Simulation summary

beta-cristobalite silica (#227), +1.2% uniaxial strain along [111] by Vashishta (force field) (remark: without LO-TO splitting) -> highest phonon wavenumber at q = 0 (without LO–TO splitting) 551 cm^-1 [expt.: unstrained SiO2 (P42/mnm): highest zone-centre phonon 966.2 cm⁻¹ (Raman)]
rhombohedral Al₈C₅ (#166) by SevenNet-l3i5 (machine-learned potential) (remark: without LO-TO splitting) -> highest phonon wavenumber at q = 0 (without LO–TO splitting) 778 cm^-1
monoclinic GaAlGd₂O₆ (#8) by MACE-MPA-0 (machine-learned potential) (remark: without LO-TO splitting) -> highest phonon wavenumber at q = 0 (without LO–TO splitting) 704 cm^-1
tetragonal bismuth niobate (#115) by MACE-MPA-0 (machine-learned potential) (remark: without LO-TO splitting) -> highest phonon wavenumber at q = 0 (without LO–TO splitting) 589 cm^-1 [expt.: BiNbO4 (Pnna): highest zone-centre phonon 894 cm⁻¹ (powder, Raman scattering at room temperature)]